Computed values

crystal & space group & case & method & remark & result & measured \\
\hline
MnAu$_2$In & Pmmm & - & HSE06 & - & calculated band gap E$_g$ 0.00 eV & - \\
Pd$_2$Ga & C2/m & - & PET-OMat-S (machine-learned potential) & - & arithmetic mean of the Voigt and Reuss shear moduli 30.78 GPa; Young's modulus (Voigt–Reuss–Hill average) 86.01 GPa; Hill-averaged Poisson ratio 0.397; longitudinal sound velocity v$_l$ (polycrystalline) 4.178 km/s; v$_t$ (polycrystal) 1.727 km/s; Debye temperature from elastic constants 235.1 K & - \\
Ag$_3$AsO$_4$ (trisilver arsenate) & P$\bar{4}$3n & - & r2SCAN & - & volume per atom 14.5 Å3/atom & volume 14.31 Å³/atom (diffraction) \\
NbTaGe & I4/mmm & - & r²SCAN-L & - & near-Fermi-level density of states (DOS, window half-width ≈ 0.2 eV) 0.546 states/eV per atom & - \\
4H-stannic sulfide & - & at 8 GPa & r²SCAN+rVV10 & - & median energy of optical excitations 5.627 eV & - \\
TaNb$_2$MoS$_8$ & Pmm2 & at 1 GPa & GFN1-xTB (tight binding) & - & calculated band gap E$_g$ 0.00 eV & - \\
Ba$_2$As$_2$O$_7$ (barium pyroarsenate) & C2/m & - & revTPSS & - & calculated direct band gap 4.030 eV & - \\
Rh$_4$CoSi$_2$ & R$\bar{3}$m & spins parallel & HSE06 & - & magnetic moment per atom 0.37 μ_B/atom & - \\
SrPdCl$_6$ & R$\bar{3}$m & - & TPSS & - & calculated direct band gap 0.851 eV & - \\
La$_3$Te$_4$ & R$\bar{3}$m & on the lattice of La3Se4 & rVV10 & - & near-Fermi-level density of states (DOS, window half-width ≈ 0.2 eV) 0.357 states/eV per atom; arithmetic mean of the Voigt and Reuss shear moduli 19.30 GPa; Young's modulus (Voigt–Reuss–Hill average) 53.48 GPa; elastic stiffness constant C$_{11}$ 103.2 GPa; elastic stiffness constant C$_{12}$ 52.41 GPa; elastic stiffness constant C$_{13}$ 74.11 GPa & - \\
MnCo & Pm-3m & +3% uniaxial strain along [001] & PBEsol+SOC & - & near-Fermi-level density of states (DOS, window half-width ≈ 0.2 eV) 0.917 states/eV per atom; largest local magnetic moment (spin contribution) 2.750 Bohr magnetons; maximum absolute local orbital moment 0.041 Bohr magnetons & - \\
TaNb2Mo4 & R3m & - & PET-OMAD-S (machine-learned potential) & - & lowest Γ-point phonon frequency excluding acoustic modes (imaginary reported as negative) 30.83 1/cm & - \\
Ba2Bi2O5 & P21/c & - & r2SCAN & - & harmonic average of the effective mass of holes over crystal directions 1.461 m_0 & - \\
C$_4$H$_6$N$_4$O$_3$S$_2$ & P$\bar{1}$ & at 1 GPa & HISS & - & calculated direct band gap 5.009 eV & - \\
Ti$_3$Si$_5$Ge & C2 & - & PET-MAD-S 1.6 (machine-learned potential) & - & K$_0$ 129 GPa & - \\
Ti2NbCo3 & Amm2 & at 5 GPa & PBEsol & - & unit-cell edge length a 4.225 Å; b-axis length 2.651 Å; c 13.84 Å; mass per unit volume 7.829 g/cc; average nearest-neighbour interatomic distance 2.469 Å; shortest Ti–neighbor distance in the first coordination shell 2.394 Å & - \\
TiSe2 & R3m & - & r²SCAN+D3(BJ) & - & mass per unit volume 5.173 g/cc; average nearest-neighbour interatomic distance 2.565 Å; unit-cell edge length a 3.480 Å; c 18.89 Å; Ti-site bond length averaged over the 6 nearest neighbours 2.566 Å & TiSe2 (hexagonal, P-3m1): density 5.26 g/cm³ \\
CoPt2Ni9 & P-3m1 & -1% biaxial strain in the (0001) plane & EAM (force field) & - & strain energy per atom 2.806 meV atom⁻¹; direction-averaged in-plane stress σ$_{ip}$ (positive for tension) -4.103 GPa & - \\
K₂RuCl₆ (potassium hexachlororuthenate(IV)) & P3̄m1, #164 & - & r2SCAN & - & formation energy from the elements -1.43 eV atom⁻¹ & - \\
TiVO4 & I-4m2 & +0.75% biaxial strain in the (001) plane & r2SCAN & - & volume per atom 11.1 Å3/atom & - \\
ZrHfSe$_2$Te$_2$ & P2/m & - & rVV10 & - & formation energy from the elements -1.04 eV atom⁻¹ & - \\
Ag$_4$CuCl$_5$ & R3m & +1.6% biaxial strain in the (0001) plane & HSE06 & - & calculated direct band gap 2.096 eV; strain energy per atom 1.044 meV atom⁻¹; direction-averaged in-plane stress σ$_{ip}$ (positive for tension) 0.453 GPa & - \\
WNi$_5$PtCu$_5$ & Cm & at 10 GPa & r2SCAN & - & volume per atom 11.2 Å3/atom & - \\
CuZrF6 & P-3 & - & mBEEF & - & magnetic moment per atom 0.12 μ_B/atom & - \\
NbSeS & P$\bar{3}$m1 & P-3m1 order with 12% unlike pairs & LDA & - & near-Fermi-level density of states (DOS, window half-width ≈ 0.4 eV) 0.536 states/eV per atom & - \\
Cd$_2$HgS$_3$ & P3m1 & - & Stillinger-Weber (force field) & - & elastic stiffness constant C$_{44}$ 32.01 GPa; Hill-averaged Poisson ratio 0.266; longitudinal sound velocity v$_l$ (polycrystalline) 4.366 km/s; v$_t$ (polycrystal) 2.464 km/s; Debye temperature from elastic constants 279.3 K & - \\
cubic perovskite calcium titanium trioxide & - & - & MACE-MPA-0 (machine-learned potential) & - & E − E(Pnma) 66.09 meV atom⁻¹ & - \\
Hf2Ti2IrCu & P4/mmm & -2.4% biaxial strain in the (001) plane & vdW-DF-C09 & - & calculated band gap E$_g$ 0.00 eV & - \\
Si3GeC4 & Cm & Cm order with 38% unlike pairs & HSE12 & doubtful: it includes the strain energy of another functional's geometry & relative energy vs. the Cm ordering with 42% heteroatomic pairs -2.565 meV atom⁻¹ & - \\
Sr$_3$SiO & Pnma & +4.5% shear strain between [010] and [001] & PBEsol0 & - & calculated band gap E$_g$ 1.34 eV & unstrained Sr3SiO (Pnma): band gap 0.84 eV (powder, diffuse reflectance) \\
C$_{13}$H$_{10}$N$_4$O$_5$ & C2 & at 1.5 GPa & LDA & doubtful & electron band mass 3.06 m_0 & - \\
Ag$_3$PS$_4$ (silver orthothiophosphate) & Pmn2$_1$ & -1.2% uniaxial strain along [010] & GLLB-SC & - & electron band mass 0.24 m_0 & - \\